DFT results

crystal	symmetry	case	functional	result	measured
Pr₂Co₃RuGe₄	P4̄m2	-	r²SCAN	E_form -0.6 eV/atom	-
Cs2Pb2O3	I213	-	derived from G₀W₀@HSE06	G0W0 correction to the HSE06 band gap 0.91 eV	-
6H-BaRuO₃	P6₃/mmc	-	r²SCAN	maximum magnetic moment on an individual atom 1.15 μ_B; magnetization 0.35 T; abs(P(EF)) 100 %; energy gain of the FM state over the most stable alternative spin configuration 15 meV per magnetic atom	BaRuO3 (3C cubic perovskite, Pm-3m): saturation moment per atom = 0.16 μB
LiCdCl₃	P2₁/m	-	r²SCAN	total magnetic moment per atom 0.0 μB/atom	-
KZn₂(HPO₄)(PO₄)	P1̄	-	r²SCAN	total magnetic moment per atom 0.0 μB/atom	-
Rb₂TeS₄	C2/m	-	r²SCAN+rVV10	incompressibility 22 GPa	-
Pr₁₂Ni₆Tl	Im3̄	(110)-oriented surface, spin polarisation off	r²SCAN	work function φ 3.2 eV	-
Y₁₂Co₆Ga	Im3̄	-	r²SCAN	shear elastic modulus 31 GPa; modulus of elasticity 78 GPa	-
LuMnSi	Pnma	-	r²SCAN	total magnetic moment per atom 0.0 μB/atom	-
BaNdInO₄	P2₁/c	-	r²SCAN+rVV10	E_form -2.9 eV/atom	-
Magnéli phase V₅O₉	-	-	HSE	computed direct band gap 1.58 eV; ρ 4.67 g/cm3; energy relative to competing phases 15 meV atom⁻¹	band gap = 0.2 eV
double perovskite Ba₂MgWO₆	Fm3̄m	-	r²SCAN	E_form -3.0 eV/atom	-
NaCl-type InP	-	-	r²SCAN	shear elastic modulus 42 GPa; modulus of elasticity 109 GPa	InP (F-43m): shear modulus = 34 GPa, Young's modulus = 95 GPa (polycrystal)
Sc₂IrGe₂	C2/m	-	r²SCAN	ρ 7.83 g/cm3; energy relative to competing phases 25 meV atom⁻¹; E_coh 5.54 eV/atom; DOS(EF) 0.41 per eV per atom	-
Mg7Hf(BO3)6	R-3	-	HSE	computed direct band gap 6.59 eV	-
Li₂MnF₅	C2/c	-	derived from the RPA on the spins' coupling (on r²SCAN+U's orbitals)	EFM − E_AFM for the lowest antiparallel configuration (RPA) 6.7 meV per magnetic atom	-
PbCu₂S₃	Cmc2₁	-	r²SCAN	E_form -0.3 eV/atom	-
lepidocrocite (FeO(OH))	Cmc2₁	-	r²SCAN+U+rVV10	E_form -1.5 eV/atom	formation enthalpy = -549.6 kJ/mol (at 298 K, by acid-solution calorimetry)
Pd₃Cu₅	Cmmm	-	r²SCAN	ρ 10.28 g/cm3; energy relative to competing phases 10 meV atom⁻¹; E_coh 4.08 eV/atom; DOS(EF) 0.33 per eV per atom	-
Sr₂SnS₄	Ama2	-	r²SCAN	shear elastic modulus 17 GPa; modulus of elasticity 45 GPa	-
Ti₄CN	P2₁/c	(111̄)-oriented surface	r²SCAN	surface energy 2.6 J/m2	-
ZrNi₂Al₅	I4/mmm	(116)-oriented surface, spin polarisation off	r²SCAN	work function φ 4.2 eV	-
NaAlP	P3̄m1	-	r²SCAN	ρ 1.81 g/cm3; energy relative to competing phases 131 meV atom⁻¹; E_coh 3.16 eV/atom; DOS(EF) 0.06 per eV per atom	-
Sr2PbO4	Pbam	(011) surface	r²SCAN+rVV10	surface energy 1.1 J/m2	-